DFT results

| Compound | Theory | ΔE$_f$ [eV/atom] | experiment |
|---|---|---|---|
| c-boron nitride | HSEsol | -1.42 | formation enthalpy = -266.9 kJ/mol (powder, 298.15 K, fluorine bomb calorimetry) |